DFT-HSE06 gives Ti$_3$Ni$_4$Sb$_4$ (#121) a high-frequency dielectric constant of 18.9, a refractive index n of 4.35, an optical birefringence of 0.027, a sub-bandgap reflectance of 0.392 and an optical polarizability of 41.1 Å³ per formula unit.

DFT-HSE06 predicts that PbS (#63) has a high-frequency dielectric constant of 11.5, a refractive index n of 3.40, an optical birefringence of 0.607, a sub-bandgap reflectance of 0.297 and an optical polarizability of 9.59 Å³ per formula unit. In experiments on PbS (Fm-3m), the refractive index is 4.3 (at 632 nm, 298 K). In experiments on PbS (cubic, Fm-3m), the electronic permittivity is 17.2.

DFT-HSE06 predicts that MoO3 (R3c) has a high-frequency dielectric constant of 4.81, a refractive index n of 2.19, an optical birefringence of 0.233, a sub-bandgap reflectance of 0.140 and an optical polarizability of 7.19 Å³ per formula unit. In experiments on MoO3 (Pnma), the electronic permittivity is 5 (300 K, average over directions) and the refractive index is 2.3.

DFT-HSE06 predicts that BaV$_2$O$_5$ (#59) has a high-frequency dielectric constant of 3.77, a refractive index n of 1.94, an optical birefringence of 0.051, a sub-bandgap reflectance of 0.102 and an optical polarizability of 13.3 Å³ per formula unit.

DFT-HSE06 gives NiSnOS (#2) a high-frequency dielectric constant of 8.91, a refractive index n of 2.99, an optical birefringence of 0.330, a sub-bandgap reflectance of 0.248 and an optical polarizability of 11.6 Å³ per formula unit.

DFT-r2SCAN gives Ag$_2$PdCl$_4$ (#64) a high-frequency dielectric constant of 4.76, an ε$_{ionic}$ of 5.82, a refractive index n of 2.18, an optical birefringence of 0.048, a sub-bandgap reflectance of 0.138 and an optical polarizability of 22.0 Å³ per formula unit.

DFT-HSE06 gives SrV$_3$(BO$_3$)$_4$ (#1) a high-frequency dielectric constant of 4.70, a refractive index n of 2.17, an optical birefringence of 0.338, a sub-bandgap reflectance of 0.136 and an optical polarizability of 26.7 Å³ per formula unit.

DFT-HSE06 gives HfZrON$_2$ (#107) a high-frequency dielectric constant of 4.73, a refractive index n of 2.18, an optical birefringence of 0.330, a sub-bandgap reflectance of 0.137 and an optical polarizability of 11.6 Å³ per formula unit.

DFT-r2SCAN gives Mg$_3$(BO$_3$)F$_3$ (#176) a high-frequency dielectric constant of 2.27, an ε$_{ionic}$ of 3.26, a refractive index n of 1.51, an optical birefringence of 0.020, a sub-bandgap reflectance of 0.041 and an optical polarizability of 7.35 Å³ per formula unit. In experiments on Mg3(BO3)F3 (phase not stated), the refractive index is 1.4858 (at 589 nm, least principal value).

DFT-HSE06 predicts that CaV$_4$O$_8$ (#8) has a high-frequency dielectric constant of 6.44, a refractive index n of 2.54, an optical birefringence of 0.398, a sub-bandgap reflectance of 0.189 and an optical polarizability of 22.4 Å³ per formula unit.

DFT-HSE06 predicts that kotoite-type Cd$_3$(BO$_3$)$_2$ has a high-frequency dielectric constant of 3.32, a refractive index n of 1.82, an optical birefringence of 0.033, a sub-bandgap reflectance of 0.085 and an optical polarizability of 13.5 Å³ per formula unit.

DFT-HSE06 gives RbY(TeO3)2 (Pnma) a high-frequency dielectric constant of 3.18, a refractive index n of 1.78, an optical birefringence of 0.086, a sub-bandgap reflectance of 0.079 and an optical polarizability of 18.3 Å³ per formula unit.

r2SCAN+U and HSE06 predicts that Sr$_2$MoO$_4$ (#61) (remark: has imaginary modes) has a high-frequency dielectric constant of 4.72, an ε$_{ionic}$ of 15.2, a refractive index n of 2.17, an optical birefringence of 0.169, a sub-bandgap reflectance of 0.137 and an optical polarizability of 13.4 Å³ per formula unit.

DFT-HSE06 gives Mg$_3$FeO$_4$ (#11) a high-frequency dielectric constant of 3.37, a refractive index n of 1.84, an optical birefringence of 0.035, a sub-bandgap reflectance of 0.087 and an optical polarizability of 8.05 Å³ per formula unit.

r2SCAN+U and HSE06 gives MnSiON (Pca21) a high-frequency dielectric constant of 5.70, an ε$_{ionic}$ of 5.24, a refractive index n of 2.39, an optical birefringence of 0.141, a sub-bandgap reflectance of 0.168 and an optical polarizability of 7.87 Å³ per formula unit.

DFT-HSE06 gives Mg2Ti3O8 (P63mc) a high-frequency dielectric constant of 4.19, a refractive index n of 2.05, an optical birefringence of 0.387, a sub-bandgap reflectance of 0.118 and an optical polarizability of 17.4 Å³ per formula unit.

r2SCAN+U and PBEsol+U predicts that VO$_2$ (#130) has a high-frequency dielectric constant of 7.14, an ε$_{ionic}$ of 7.76, a refractive index n of 2.67, an optical birefringence of 0.293, a sub-bandgap reflectance of 0.207 and an optical polarizability of 5.48 Å³ per formula unit. In experiments on VO2 (P21/c), the electronic permittivity is 9.7 and the refractive index is 2.76 (at 3400 nm).

DFT-HSE06 predicts that UH12C8O6 (P-1) has a high-frequency dielectric constant of 2.74, a refractive index n of 1.65, an optical birefringence of 0.127, a sub-bandgap reflectance of 0.061 and an optical polarizability of 20.9 Å³ per formula unit.

r2SCAN and r2SCAN+rVV10 gives Ba$_6$PdSe$_5$ (#12) a high-frequency dielectric constant of 5.53, an ε$_{ionic}$ of 7.32, a refractive index n of 2.35, an optical birefringence of 0.002, a sub-bandgap reflectance of 0.163 and an optical polarizability of 61.5 Å³ per formula unit.

DFT-HSE06 predicts that SrLa2SnN4 (Cmcm) has a high-frequency dielectric constant of 6.55, a refractive index n of 2.56, an optical birefringence of 0.103, a sub-bandgap reflectance of 0.192 and an optical polarizability of 22.6 Å³ per formula unit.

DFT-HSE06 gives YWN$_3$ (#63) a high-frequency dielectric constant of 6.91, a refractive index n of 2.63, an optical birefringence of 0.329, a sub-bandgap reflectance of 0.201 and an optical polarizability of 10.8 Å³ per formula unit.

DFT-r2SCAN gives KReO4 (I41/a) a high-frequency dielectric constant of 2.64, an ε$_{ionic}$ of 2.45, a refractive index n of 1.63, an optical birefringence of 0.040, a sub-bandgap reflectance of 0.057 and an optical polarizability of 8.58 Å³ per formula unit. Experiment gives KReO4 (I41/a) a refractive index of 1.643 (tetragonal, at 589 nm).

r2SCAN+U+rVV10 and HSE06 gives Mn$_3$In$_2$F$_8$ (#12) a high-frequency dielectric constant of 2.77, an ε$_{ionic}$ of 4.90, a refractive index n of 1.66, an optical birefringence of 0.079, a sub-bandgap reflectance of 0.062 and an optical polarizability of 20.5 Å³ per formula unit.

r2SCAN+U and HSE06 predicts that hübnerite (MnWO4) has a high-frequency dielectric constant of 4.71, an ε$_{ionic}$ of 10.4, a refractive index n of 2.17, an optical birefringence of 0.144, a sub-bandgap reflectance of 0.136 and an optical polarizability of 9.19 Å³ per formula unit. In experiments on MnWO4 (P2/c), the electronic permittivity is 6.25 (monoclinic wolframite-type, single crystal, along c, 10 K, polarized infrared reflectivity), the refractive index is 2.22 (huebnerite, at 589 nm) and the size of the birefringence is 0.13 (hübnerite, single crystal, at 589 nm).